formula, space group, case, theory, result, lab value
Zr2TiMoSe8, P2/m, -, rev-vdW-DF2, unit-cell parameter a 6.209 Å; lattice parameter b 3.583 Å; c 12.22 Å; crystal density 5.853 g/cm^3; average nearest-neighbor distance 2.598 Å; angle between the a and c axes of the conventional cell 90.05 degrees, -
vacancy-ordered double perovskite Rb2SnBr6, Fm-3m, at 3 GPa, PBEsol, unit-cell parameter a 10.14 Å; crystal density 4.897 g/cm^3; average nearest-neighbor distance 2.807 Å; shortest Sn–X distance (X in the first shell) 2.585 Å; first-shell Sn bond distance (max.) 2.585 Å; dilatation ΔV/V -13.00 %, Rb2SnBr6 (Fm-3m) at ambient pressure: a = 10.678 Å (powder X-ray diffraction)
ordered WS1.5Se0.5, Cm, -, PBE+D3(BJ), unit-cell parameter a 12.42 Å; lattice parameter b 3.187 Å; c 5.515 Å; crystal density 8.349 g/cm^3; average nearest-neighbor distance 2.427 Å; angle between the a and c axes of the conventional cell 98.41 degrees, -
ZrPbS, P4/nmm, at a pressure of 1.5 GPa, PBEsol, unit-cell parameter a 3.950 Å; c 8.094 Å; crystal density 8.691 g/cm^3; average nearest-neighbor distance 2.655 Å; shortest Zr–X distance (X in the first shell) 2.586 Å; first-shell Zr bond distance (max.) 3.144 Å, -
K2Cr9O19, C2/m, -, PBE+U, unit-cell parameter a 12.41 Å; lattice parameter b 3.927 Å; c 15.05 Å; angle between the a and c axes of the conventional cell 103.9 degrees, -
NbWMo2Se8, P3m1, -, PBE+D3(BJ), unit-cell parameter a 3.311 Å; c 25.33 Å; crystal density 7.600 g/cm^3; average nearest-neighbor distance 2.544 Å; shortest Se–X distance (X in the first shell) 2.532 Å; first-shell Se bond distance (max.) 2.572 Å, -
Cd3ZnS4, Pm, +1% biaxial strain in the (001) plane, PBEsol, unit-cell parameter a 7.080 Å; lattice parameter b 4.062 Å; c 13.31 Å; crystal density 4.675 g/cm^3; average nearest-neighbor distance 2.442 Å; shortest Cd–X distance (X in the first shell) 2.502 Å, -
Pb6W2O10Br3Cl, Amm2, -, PBE, unit-cell parameter a 11.35 Å; lattice parameter b 5.732 Å; c 13.58 Å; crystal density 7.697 g/cm^3; average nearest-neighbor distance 2.276 Å; shortest W–X distance (X in the first shell) 1.734 Å, -